Calculated properties

N3 Nb2 V1 [P-6m2, no. 187] by GGA-PBEsol (remark: doubtful) → phonon-limited in-plane resistivity ρab at 300 K 26.32 uOhm cm, e-ph resistivity at 300 K (I ∥ c) 53.51 uOhm cm, EPC constant λ 0.107, conduction-electron mean free path at 300 K 20.42 nm
Cd1 Pb1 Y1 [F-43m, no. 216] by GGA-PBEsol → D(E) averaged from about 0.2 eV below to about 0.2 eV above EF 0.641 states/eV per atom, avg. Fermi velocity vF 5.243 10⁵ m/s, Hill shear modulus 6.97 GPa, VRH-averaged elastic modulus E 20.00 GPa, single-crystal elastic constant C11 59.29 GPa, single-crystal elastic constant C12 47.45 GPa
Al1 N3 Sc2 [I4/mmm, no. 139] by HSE → theoretical band gap 1.28 eV
Li4SeS [R-3m], 1 + 1 superlattice by PET-OMat-S (machine-learned potential) → bulk elastic modulus 38 GPa
rhombohedral LaAlO3, (0001) biaxial strain, ε = +1% by PBE0@PBE → theoretical direct band gap 6.747 eV [experiment: unstrained LaAlO3 (perovskite, R-3c): band gap 5.6 eV]
WTiC [Cmmm] by LDA → D(E) averaged from about 0.2 eV below to about 0.2 eV above EF 0.514 states/eV per atom
S1 Sn1 [P4_2/mmc, no. 131] by GGA-PBEsol → cell volume per atom 25.6 Å3/atom [experiment: S1 Sn1 (Pnma): volume 24.54 Å³/atom (diffraction)]
antifluorite Li2Te by PBE+D3 (remark: doubtful) → conduction-band effective mass 0.30 mₑ